PBEsol predicts that BaRu₂Sb₂S [P4/mmm, no. 123] has a volume of 22.2 Å³ per atom. PBE predicts that zinc-blende InAs (uniaxial strain ε = +1% along [111]) has a calculated band gap of 0.00 eV. In experiments on unstrained InAs (F-43m), the band gap is 0.36 eV.